DFT results

C8H7N3O (P2_1/c, monoclinic)
functional: r²SCAN+rVV10 shifted to the HSE06 gap
static refractive index n(0): 1.81
ε_∞: 3.29
refractive index at 589 nm: 1.87
Δn (long-wavelength limit): 0.457
optical anisotropy Δn (589 nm): 0.530
Abbe value: 18

Rb3Lu(AsO4)2 (P-3m1, trigonal)
functional: r²SCAN shifted to the HSE06 gap
static refractive index n(0): 1.68
ε_∞: 2.82
refractive index at 589 nm: 1.70
Δn (long-wavelength limit): 0.005
optical anisotropy Δn (589 nm): 0.005
Abbe value: 56

lead iron fluoride (Pb7Fe7F34) (P-1, triclinic)
functional: r²SCAN+U shifted to the HSE06 gap
static refractive index n(0): 1.73
ε_∞: 2.98
refractive index at 589 nm: 1.76
Δn (long-wavelength limit): 0.024
optical anisotropy Δn (589 nm): 0.027
direct optical absorption onset E_onset at 1 μm⁻¹: 3.69 eV

BaNbO(IO3)5 (Cc, monoclinic)
functional: r²SCAN shifted to the HSE06 gap
static refractive index n(0): 2.03
ε_∞: 4.11
refractive index at 589 nm: 2.08
Δn (long-wavelength limit): 0.031
optical anisotropy Δn (589 nm): 0.036
Abbe value: 25

rubidium neptunium fluoride (Rb3NpF7) (Cm, monoclinic)
functional: r²SCAN shifted to the HSE06 gap
static refractive index n(0): 1.43
ε_∞: 2.04
refractive index at 589 nm: 1.44
Δn (long-wavelength limit): 0.006
optical anisotropy Δn (589 nm): 0.006
Abbe value: 84

calcium bismuth chromium oxide (Ca2BiCrO6) (Cmc2_1, orthorhombic)
functional: r²SCAN+U shifted to the HSE06 gap
static refractive index n(0): 2.00
ε_∞: 3.99
refractive index at 589 nm: 2.06
Δn (long-wavelength limit): 0.111
optical anisotropy Δn (589 nm): 0.130
direct optical absorption onset E_onset at 1 μm⁻¹: 2.56 eV

C12H10CuN2O6 (Cc)
functional: r²SCAN+rVV10 shifted to the HSE06 gap
static refractive index n(0): 1.82
ε_∞: 3.33
refractive index at 589 nm: 1.89
Δn (long-wavelength limit): 0.332
optical anisotropy Δn (589 nm): 0.387
direct optical absorption onset E_onset at 1 μm⁻¹: 3.35 eV

silver titanium selenide (Ag8TiSe6) (Pmn2_1, orthorhombic)
functional: r²SCAN shifted to the HSE06 gap
static refractive index n(0): 3.08
ε_∞: 9.51
refractive index at 589 nm: 4.10
Δn (long-wavelength limit): 0.036
optical anisotropy Δn (589 nm): 0.243
direct optical absorption onset E_onset at 1 μm⁻¹: 1.46 eV

lithium thallium chromium fluoride (LiTl2Cr3F12) (C2, monoclinic)
functional: r²SCAN+U shifted to the HSE06 gap
static refractive index n(0): 1.61
ε_∞: 2.58
refractive index at 589 nm: 1.62
Δn (long-wavelength limit): 0.039
optical anisotropy Δn (589 nm): 0.040
Abbe value: 48

C12H10CuIN6 (P-1, triclinic)
functional: r²SCAN+rVV10 shifted to the HSE06 gap
static refractive index n(0): 1.95
ε_∞: 3.82
refractive index at 589 nm: 2.08
Δn (long-wavelength limit): 0.446
optical anisotropy Δn (589 nm): 0.489
direct optical absorption onset E_onset at 1 μm⁻¹: 2.33 eV

C3H6NNaO4 (P2_1/c, monoclinic)
functional: r²SCAN+rVV10 shifted to the HSE06 gap
static refractive index n(0): 1.65
ε_∞: 2.72
refractive index at 589 nm: 1.67
Δn (long-wavelength limit): 0.316
optical anisotropy Δn (589 nm): 0.353
Abbe value: 33

CsGd2CuSeS3 (Cmcm, orthorhombic)
functional: r²SCAN+rVV10 shifted to the HSE06 gap
static refractive index n(0): 2.43
ε_∞: 5.91
refractive index at 589 nm: 2.61
Δn (long-wavelength limit): 0.116
optical anisotropy Δn (589 nm): 0.163
direct optical absorption onset E_onset at 1 μm⁻¹: 2.84 eV

rubidium iodate (R3m, rhombohedral)
functional: r²SCAN shifted to the HSE06 gap
static refractive index n(0): 1.87
ε_∞: 3.50
refractive index at 589 nm: 1.92
Δn (long-wavelength limit): 0.179
optical anisotropy Δn (589 nm): 0.206
Abbe value: 22

thallium bismuth indium chloride (Tl2BiInCl6) (R3, rhombohedral)
functional: r²SCAN shifted to the HSE06 gap+SOC
static refractive index n(0): 2.22
ε_∞: 4.91
refractive index at 589 nm: 2.53
Δn (long-wavelength limit): 0.008
optical anisotropy Δn (589 nm): 0.003
direct optical absorption onset E_onset at 1 μm⁻¹: 2.15 eV

silver rhodium fluoride (AgRhF7) (Pnma, orthorhombic)
functional: r²SCAN shifted to the HSE06 gap
static refractive index n(0): 2.09
ε_∞: 4.38
refractive index at 589 nm: 2.84
Δn (long-wavelength limit): 0.484
optical anisotropy Δn (589 nm): 1.007
direct optical absorption onset E_onset at 1 μm⁻¹: 1.96 eV

K3PaNb2O9 (P-3m1)
functional: r²SCAN shifted to the HSE06 gap
static refractive index n(0): 2.13
ε_∞: 4.54
refractive index at 589 nm: 2.21
Δn (long-wavelength limit): 0.002
optical anisotropy Δn (589 nm): 0.005
Abbe value: 20

francium lead chloride (FrPbCl3) (P4/mbm, tetragonal)
functional: r²SCAN shifted to the HSE06 gap+SOC
static refractive index n(0): 1.99
ε_∞: 3.96
refractive index at 589 nm: 2.15
Δn (long-wavelength limit): 0.032
optical anisotropy Δn (589 nm): 0.063
direct optical absorption onset E_onset at 1 μm⁻¹: 1.82 eV

potassium cadmium iron oxide (K2CdFeO4) (I-4, tetragonal)
functional: r²SCAN+U shifted to the HSE06 gap
static refractive index n(0): 1.96
ε_∞: 3.85
refractive index at 589 nm: 2.11
Δn (long-wavelength limit): 0.230
optical anisotropy Δn (589 nm): 0.303
direct optical absorption onset E_onset at 1 μm⁻¹: 2.67 eV

BiMnSe2I (C2/m, monoclinic)
functional: r²SCAN+rVV10 shifted to the HSE06 gap
static refractive index n(0): 3.09
ε_∞: 9.53
refractive index at 589 nm: 3.58
Δn (long-wavelength limit): 0.261
optical anisotropy Δn (589 nm): 0.440
direct optical absorption onset E_onset at 1 μm⁻¹: 2.43 eV

lutetium(III) telluride (Fddd, orthorhombic)
functional: r²SCAN+rVV10 shifted to the HSE06 gap
static refractive index n(0): 2.93
ε_∞: 8.58
refractive index at 589 nm: 3.53
Δn (long-wavelength limit): 0.010
optical anisotropy Δn (589 nm): 0.075
direct optical absorption onset E_onset at 1 μm⁻¹: 2.12 eV

potassium platinum telluride (KPt2Te3) (R-3m, rhombohedral)
functional: r²SCAN+rVV10 shifted to the HSE06 gap
static refractive index n(0): 3.50
ε_∞: 12.3
refractive index at 589 nm: 4.25
Δn (long-wavelength limit): 0.820
optical anisotropy Δn (589 nm): 1.659
direct optical absorption onset E_onset at 1 μm⁻¹: 0.88 eV

cubic yttrium oxyfluoride (F-43m, cubic)
functional: r²SCAN shifted to the HSE06 gap
static refractive index n(0): 1.78
ε_∞: 3.16
refractive index at 589 nm: 1.80
Abbe value: 59
direct optical absorption onset E_onset at 1 μm⁻¹: 7.57 eV
calculated absorption onset relative to the band gap: 0.03 eV
lab value: YOF (orthorhombic): refractive index = 1.76 (at 589 nm)

CsAtO3 (R3m, rhombohedral)
functional: r²SCAN shifted to the HSE06 gap+SOC
static refractive index n(0): 2.14
ε_∞: 4.58
refractive index at 589 nm: 2.31
Δn (long-wavelength limit): 0.235
optical anisotropy Δn (589 nm): 0.348
direct optical absorption onset E_onset at 1 μm⁻¹: 2.34 eV

Zn2MnSbO6 (P1, triclinic)
functional: r²SCAN+U shifted to the HSE06 gap
static refractive index n(0): 2.08
ε_∞: 4.31
refractive index at 589 nm: 2.15
Δn (long-wavelength limit): 0.165
optical anisotropy Δn (589 nm): 0.205
Abbe value: 19

51R-silicon carbide (R3m, rhombohedral)
functional: r²SCAN shifted to the HSE06 gap
static refractive index n(0): 2.50
ε_∞: 6.25
refractive index at 589 nm: 2.57
Δn (long-wavelength limit): 0.041
optical anisotropy Δn (589 nm): 0.049
Abbe value: 31
lab value: SiC (6-layer polytype, P63mc): size of the birefringence = 0.043 (at 589 nm, Thibault's sodium-light value); SiC (F-43m): electronic permittivity = 6.52; SiC (moissanite, P63mc): refractive index = 2.69 (single crystal)

cesium lithium magnesium sulfide (CsLiMgS2) (I-4m2, tetragonal)
functional: r²SCAN+rVV10 shifted to the HSE06 gap
static refractive index n(0): 1.94
ε_∞: 3.76
refractive index at 589 nm: 1.99
Δn (long-wavelength limit): 0.010
optical anisotropy Δn (589 nm): 0.010
Abbe value: 26

HgIn2Se3S (P1, triclinic)
functional: r²SCAN+rVV10 shifted to the HSE06 gap
static refractive index n(0): 2.67
ε_∞: 7.15
refractive index at 589 nm: 2.98
Δn (long-wavelength limit): 0.062
optical anisotropy Δn (589 nm): 0.070
direct optical absorption onset E_onset at 1 μm⁻¹: 1.62 eV

cesium potassium vanadium iodide (Cs2KVI6) (C2/m, monoclinic)
functional: r²SCAN+U+rVV10 shifted to the HSE06 gap
static refractive index n(0): 1.95
ε_∞: 3.78
refractive index at 589 nm: 2.16
Δn (long-wavelength limit): 0.018
optical anisotropy Δn (589 nm): 0.116
direct optical absorption onset E_onset at 1 μm⁻¹: 2.16 eV

magnesium metavanadate (C2/c, monoclinic)
functional: r²SCAN shifted to the HSE06 gap
static refractive index n(0): 2.00
ε_∞: 3.99
refractive index at 589 nm: 2.06
Δn (long-wavelength limit): 0.097
optical anisotropy Δn (589 nm): 0.098
Abbe value: 21

Cs3Rb3ZnCoO5 (Cm, monoclinic)
functional: r²SCAN+U shifted to the HSE06 gap
static refractive index n(0): 1.82
ε_∞: 3.33
refractive index at 589 nm: 1.89
Δn (long-wavelength limit): 0.059
optical anisotropy Δn (589 nm): 0.082
direct optical absorption onset E_onset at 1 μm⁻¹: 2.97 eV

Rb3ScSb2Te6 (C2/m)
functional: r²SCAN+rVV10 shifted to the HSE06 gap
static refractive index n(0): 3.28
ε_∞: 10.7
refractive index at 589 nm: 3.81
Δn (long-wavelength limit): 0.619
optical anisotropy Δn (589 nm): 0.810
direct optical absorption onset E_onset at 1 μm⁻¹: 1.82 eV

KCrAs2O7 (P-1, triclinic)
functional: r²SCAN+U shifted to the HSE06 gap
static refractive index n(0): 1.75
ε_∞: 3.05
refractive index at 589 nm: 1.77
Δn (long-wavelength limit): 0.035
optical anisotropy Δn (589 nm): 0.037
Abbe value: 42